Simulation summary

## HfGeN2O (space group Cm), Sb substituting for N (next to 2 Ge and 1 Hf), 1 in 14
HISS results
remark: doubtful: the cell isn't fully relaxed
calculated largest gap near EF: 3.186 eV
calculated energy gap between occupied and unoccupied states: 3.186 eV

## rhombohedral SnHfCd2O6 (space group #146)
HSE06 results
calculated largest gap near EF: 3.612 eV
calculated energy gap between occupied and unoccupied states: 3.612 eV

## monoclinic SnZrCa2N4 (space group #10), neutral interstitial calcium, 32-atom cell
TASK results
calculated largest gap near EF: 1.910 eV
calculated energy gap between occupied and unoccupied states: 0.055 eV

## monoclinic Cu2SO5 (space group #12), nitrogen substitutional on oxygen (site 3 of 4), 1 in 20
r2SCAN results
calculated largest gap near EF: 0.307 eV
calculated energy gap between occupied and unoccupied states: 0.307 eV

## Rb2Ag2SeTe (space group P-6m2), neutral Ag interstitial, 24-atom cell
HSE06 results
calculated largest gap near EF: 0.634 eV
calculated energy gap between occupied and unoccupied states: 0.000 eV

## rhombohedral AlGa3N3P (space group #160)
HSE06 results
calculated largest gap near EF: 0.928 eV
calculated energy gap between occupied and unoccupied states: 0.928 eV

## Sr2AlNbO6 (space group Fm-3m), Sn substituting for Nb, 1 in 4
PBEsol results
calculated largest gap near EF: 3.066 eV
calculated energy gap between occupied and unoccupied states: 0.000 eV

## rhombohedral LaAlO3 (space group R-3c), Zn substituting for Al, 1 in 14
LDA results
calculated largest gap near EF: 3.683 eV
calculated energy gap between occupied and unoccupied states: 0.000 eV
observed: undoped LaAlO3 (perovskite, R-3c): band gap = 5.6 eV

## wurtzite zinc selenide, bismuth substitutional on selenium, 1 in 18
r2SCAN results
calculated largest gap near EF: 1.007 eV
calculated energy gap between occupied and unoccupied states: 0.000 eV
observed: undoped ZnSe (wurtzite, P63mc): band gap = 2.8 eV (0 K, direct)

## delafossite copper indium oxide (space group #166), sulfur substitutional on oxygen, 3.12% S
r2SCAN results
calculated largest gap near EF: 0.679 eV
calculated energy gap between occupied and unoccupied states: 0.679 eV

## triclinic AuPSe4 (space group #2), tellurium substitutional on selenium (site 3 of 4), 1 in 24
HSE06+D3(BJ) results
calculated largest gap near EF: 1.393 eV
calculated energy gap between occupied and unoccupied states: 1.393 eV

## monoclinic arsenic telluride, beryllium substitutional on tellurium (site 2 of 3), 1 in 18
HSE06+D3(BJ) results
calculated largest gap near EF: 0.660 eV
calculated energy gap between occupied and unoccupied states: 0.660 eV
observed: undoped As2Te3 (monoclinic, C2/m): band gap = 1.0 eV (0 K)

## monoclinic ordered GaTe0.25S0.75 (space group #8), selenium substitutional on tellurium, 1 in 4
HSE06+D3(BJ) results
calculated largest gap near EF: 1.996 eV
calculated energy gap between occupied and unoccupied states: 1.996 eV

## tetragonal ordered Ga0.75Al0.25N (space group #121), neutral nitrogen monovacancy, 32-atom cell
HLE17 results
calculated largest gap near EF: 2.073 eV
calculated energy gap between occupied and unoccupied states: 0.000 eV
observed: Ga0.75Al0.25N (alloy, P63mc): band gap = 3.95 eV (film, 106 nm, 300 K, spectroscopic ellipsometry)

## orthorhombic iron(II) selenate (space group #31)
TASK results
remark: not the ground state
calculated largest gap near EF: 2.193 eV
calculated energy gap between occupied and unoccupied states: 0.689 eV

## Ga2AlAs3 (space group R3), Zn substituting for Al (site 2 of 2), 1 in 4
HSE06 results
calculated largest gap near EF: 1.350 eV
calculated energy gap between occupied and unoccupied states: 0.000 eV

## orthorhombic ordered Hg0.25Zn0.75O (space group #31), aluminum substitutional on mercury, 1 in 4
HSE06 results
calculated largest gap near EF: 1.265 eV
calculated energy gap between occupied and unoccupied states: 0.000 eV

## monoclinic Cd7S2Se3Te2 (space group #8), chlorine substitutional on tellurium (site 1 of 2), 1 in 6
HSE06 results
calculated largest gap near EF: 0.534 eV
calculated energy gap between occupied and unoccupied states: 0.000 eV

## Hf5S5Se3Te2 (space group Cm), neutral Te-on-Se antisite (site 3 of 3), 30-atom cell
HSE06+D3(BJ) results
calculated largest gap near EF: 0.548 eV
calculated energy gap between occupied and unoccupied states: 0.548 eV

## monoclinic Ga5InPAs5 (space group #3), cadmium substitutional on gallium (site 2 of 3), 1 in 10
HSE06 results
calculated largest gap near EF: 0.879 eV
calculated energy gap between occupied and unoccupied states: 0.000 eV

## cubic Co3Si7 (space group #229), germanium substitutional on silicon (4-fold site), 7.14% Ge
B3LYP+SOC results
remark: doubtful: differences from other cells or methods may come from unequal k-meshes, smearings or other settings
calculated largest gap near EF: 0.859 eV
calculated energy gap between occupied and unoccupied states: 0.859 eV

## B-tantalum pentoxide, gallium substitutional on tantalum, 25% Ga
HSE06 results
calculated largest gap near EF: 2.389 eV
calculated energy gap between occupied and unoccupied states: 2.389 eV
total spin moment ms of the cell: 2 μB
largest local spin magnetic moment μ_spin: 0.809 μB
observed: undoped Ta2O5 (phase not stated): band gap = 3.9 eV

## rhombohedral Al4Ga3P6Sb (space group #160), neutral antimony antisite on the phosphorus site (site 4 of 6), 42-atom cell
HSE06 results
calculated largest gap near EF: 0.491 eV
calculated energy gap between occupied and unoccupied states: 0.491 eV

## triclinic copper titanate (space group #2), neutral titanium antisite on the copper site, 30-atom cell
HSE12s results
remark: doubtful
calculated largest gap near EF: 1.373 eV

## orthorhombic AuFr4Br3 (space group #65), neutral bromine monovacancy (site 2 of 2), 32-atom cell
DD-r2SCANH results
calculated largest gap near EF: 3.152 eV
calculated energy gap between occupied and unoccupied states: 1.572 eV
total spin moment ms of the cell: 1 μB
largest local spin magnetic moment μ_spin: 0.021 μB

## monoclinic Al5Ga3As7Sb (space group #8), silicon substitutional on gallium (site 2 of 3), 1 in 6
PBEsol results
calculated largest gap near EF: 0.763 eV
calculated energy gap between occupied and unoccupied states: 0.000 eV

## CuSiO3 (space group Pmma)
AK13 results
remark: not the ground state
calculated largest gap near EF: 2.860 eV
calculated energy gap between occupied and unoccupied states: 1.168 eV
observed: CuSiO3 (dehydrated dioptase, R-3): band gap = 3.52 eV (powder, 300 K, UV-VIS reflectance)

## monoclinic MnVCa2O7 (space group #8)
HISS results
calculated largest gap near EF: 4.030 eV
calculated energy gap between occupied and unoccupied states: 4.030 eV
largest local spin magnetic moment μ_spin: 1.647 μB

## Ga2S3 (space group I41md)
r2SCAN+rVV10 results
calculated largest gap near EF: 3.095 eV
calculated energy gap between occupied and unoccupied states: 3.095 eV
observed: Ga2S3 (Cc): band gap = 2.8 eV

## orthorhombic ordered In0.875Ga0.125P (space group #42), lead substitutional on indium (site 1 of 3), 1 in 14
HSE06 results
calculated largest gap near EF: 0.751 eV
calculated energy gap between occupied and unoccupied states: 0.000 eV

## tetragonal SrHfO3 (space group I4/mcm), Ru substituting for Hf, 1 in 6
B1WC results
remark: doubtful
calculated largest gap near EF: 1.260 eV
observed: undoped SrHfO3 (cubic perovskite, Pm-3m): band gap = 6.1 eV

## MnSe (space group P4/nmm)
r2SCAN0 results
calculated largest gap near EF: 3.770 eV
calculated energy gap between occupied and unoccupied states: 3.770 eV
largest local spin magnetic moment μ_spin: 4.464 μB
observed: MnSe (NaCl type, Fm-3m): band gap = 2.5 eV